GeWO4 in P213 | HSE06 | computed energy gap 4.81 eV
CdI2-type GeI2 in P-3m1 | an optimally tuned hybrid (PBE-based, with a spin-orbit correction) | offset of the lowest direct gap above the band gap, calculated with the optimally tuned hybrid 0.00 eV
ErNiPb in F-43m | PBEsol (remark: 4f moments left out) | net spin moment 0.00 μ_B/atom
orthorhombic LaNiSi (111) surface in Cmce, #64, spin-restricted | r2SCAN+rVV10 | work function Φ 3.03 eV
SnO2 in Pnma | r2SCAN | density 6.34 g/cm3 | energy relative to the most stable decomposition products 100 meV/atom | atomisation energy per atom 4.75 eV/atom; vs expt.: SnO2 (P42/mnm): cohesive energy = 1381.1 kJ/mol (enthalpy of atomisation at 298.15 K); SnO2 (tetragonal, P42/mnm): density = 7 g/cm³
layer of sphalerite-structure B2AsP 20 micrometres thick containing 4 × 10¹⁵ dopants per cubic centimetre | Quantum ESPRESSO (PBE) | reverse bias at breakdown 279 V | electric field for an electron ionisation coefficient of 10⁴ cm⁻¹ 0.725 MV/cm | hole impact ionization threshold energy 2.72 eV
bixbyite In2O3 in Ia-3 | DD-r2SCANH with spin-orbit coupling | offset of the lowest direct gap above the band gap computed with DD-r²SCANH 0.00 eV
orthorhombic CaAgSb in Pnma, #62 | PBE | average volume per atom 25.3 Å³/atom; vs expt.: volume = 24.75 Å³/atom (diffraction)
orthorhombic Nd2AuSi3 in Imm2, #44 | r2SCAN | E_form -0.86 eV/atom
orthorhombic SrCu2SiSe4 in Ama2, #40 | HSE06 | computed smallest direct gap 2.53 eV
Na4Mg3ZnH12 in P-1 | r2SCAN | E_form -0.24 eV/atom
hexagonal SrBe3O4 in P-62c, #190 | r2SCAN+rVV10 | density 3.67 g/cm3 | energy relative to the most stable decomposition products -4 meV/atom | atomisation energy per atom 6.16 eV/atom
Ba3Cu2Au2 in Imm2 | PBE | net spin moment 0.00 μ_B/atom
monoclinic Th(NH2)N (100) surface in P21, #4 | r2SCAN+rVV10 | E_vac − E_VBM 4.09 eV
Tl2SrXeS2 in P3m1 | rev-vdW-DF2 | net spin moment 0.00 μ_B/atom
monoclinic Tl2SnCl4F2 in C2/m, #12 | HSE06 | computed smallest direct gap 4.59 eV